* In2GaAlO4 (space group P-3m1): MACE-MPA-0 (machine-learned potential) incompressibility 131 GPa
* cubic calcium tin oxide: MACE-MPA-0 (machine-learned potential) incompressibility 150 GPa [observed: CaSnO3 (Pnma): bulk modulus 166 GPa (powder, ultrasonic interferometry)]
* L12 PdAu3 (space group Pm-3m): SevenNet-l3i5 (machine-learned potential) incompressibility 153 GPa
* Pb2LaNbO6 (space group C2/m): MACE-MPA-0 (machine-learned potential) incompressibility 97 GPa